First-principles data

Al3PdCa (#107) by phonons alone in r²SCAN, at 300 K -> mean free path of electrons at 300 K 10.4 nm, phonon-limited resistivity at 300 K 11.59 μΩ cm
Gd2CaTe4 (#12) by r2SCAN -> bulk modulus 29 GPa
CaTe (calcium monotelluride) (#221) by PBE0 -> calculated least direct gap 1.03 eV, calculated band gap with spin-orbit coupling 1.03 eV, density 4.63 g/cm³, energy above competing phases 344 meV/atom; vs observed: CaTe (B1, Fm-3m): density 4.33 g/cm³; CaTe (Fm-3m): optical gap 4.1 eV
SnHgCu2TeS3 (#8) by r²SCAN+rVV10 -> bulk modulus 67 GPa
Ca3(BO3)2 (R-3c) by r²SCANh -> calculated least direct gap 6.57 eV, density 3.14 g/cm³, energy above competing phases -54 meV/atom; vs observed: density 3.096 g/cm³ (calculated from X-ray cell)
MoHfSb4 (#8) by HSE06 -> density 9.30 g/cm³, energy above competing phases -5 meV/atom
Th5As4Te (#12) by Ziman's formula (on r²SCAN's electron-phonon coupling, with PBEsol's spin-orbit correction) -> rise of the phonon-limited resistivity with temperature at 300 K in r2SCAN, with any correction for spin-orbit coupling 0.346 % per K
BiSc2P (#194) by r²SCAN+rVV10 -> net moment 0.00 μB/atom
La2In3Sn3 (Pmmm), (111) surface by r2SCAN -> work function 3.61 eV
Ga2Mo2C (#194) by r2SCAN -> phonon-limited resistivity at 300 K along the best direction 19.38 μΩ cm
Ni2ZrAl (Fm-3m) by r2SCAN -> energy of formation -0.61 eV/atom
ordered ZnSnSb0.5P1.5 (#5) by r2SCAN (remark: without LO-TO splitting) -> top optical phonon 334 cm-1
LaOBr (lanthanum oxide bromide) (#129), temperature: 300 by r²SCAN+rVV10 -> lattice thermal conductivity along c at 300 K by the Boltzmann equation in r2SCAN 2.23 W/(m K)
ordered Mg0.75Cd0.25Se (#215), temperature: 300, grain: 20, mass of: Mg, mass: 112.4 by Boltzmann equation in r²SCAN+rVV10, with Mg's mass set to 112.4 -> mean lattice thermal conductivity in grains of 20 nm at 300 K by the Boltzmann equation in r2SCAN, with one element's mass changed 2.30 W/(m K)
Mn6SbO12 (R-3) by r2SCAN -> energy of formation -1.91 eV/atom
hexagonal Mn5Si3 (#193) by r2SCAN -> energy of formation -0.37 eV/atom; vs observed: formation enthalpy -48 kcal/mol (D88, 298 K)
alpha-Si3N4 (P31c) by HSE06 -> calculated least direct gap 6.21 eV; vs observed: optical gap 5.6 eV (powder, diffuse reflectance edge)
AlIn2As3 (#119) by r²SCAN+rVV10 -> density 5.09 g/cm³, energy above competing phases 13 meV/atom, cohesive energy 3.47 eV/atom
Ti3ZrN4 (#65) by r²SCAN with the coupling to phonons -> Sommerfeld coefficient γ in r2SCAN, with any correction for spin-orbit coupling 14.02 mJ/(mol K²)
MnCr2O4 (manganese(II) chromite) (#227), (100) surface plane by r²SCAN+U -> ionization energy 4.88 eV
La3RbTe4 (#194) by r²SCAN+rVV10 -> shear modulus 19 GPa, Young's modulus 48 GPa
GaHf4C2(10-10) surface (#194) by r2SCAN -> work function 3.56 eV
wurtz-kesterite SnZnLi2Se4(100) surface by r²SCAN+rVV10 -> surface energy 0.52 J/m2
pyrite-type germanium(IV) oxide by HSE06 -> calculated band gap 3.06 eV; vs observed: GeO2 (rutile, P42/mnm): band gap 4.68 eV